rock-salt NbC | r2SCAN meta-GGA | V/N: 11 Å^3/atom; vs measured: volume 11.16 Å³/atom (diffraction)
PbCaZr2O6 in P4/mmm, no. 123 | SevenNet-l3i5 (machine-learned potential) | V/N: 15 Å^3/atom
GeSi2O6 in C222, no. 21, -0.8% uniaxial strain along [001] | DFT (PBE) | V/N: 15 Å^3/atom
In3AsSb2 in P3m1, no. 156 | PET-OMAD-S (machine-learned potential) | V/N: 32 Å^3/atom
CoPd in R-3m, no. 166, -0.75% biaxial strain in the (10-10) plane | MACE-MPA-0 (machine-learned potential) | V/N: 13 Å^3/atom
BaCaSn2O6 in P4/mmm, no. 123 | DFT (PBEsol) | V/N: 13 Å^3/atom
NaMg14Ta in P-6m2, no. 187 | MACE-MPA-0 (machine-learned potential) | V/N: 22 Å^3/atom
NiV2O6 in P-1, no. 2 | PET-OMat-S (machine-learned potential) | V/N: 11 Å^3/atom; vs measured: volume 10.88 Å³/atom (diffraction)